Calculated properties

* tetragonal Li₂CN₂ [I4/mmm]: r2SCAN+rVV10 volume 11.5 Å³/atom; vs measured: volume = 11.78 Å³/atom (diffraction)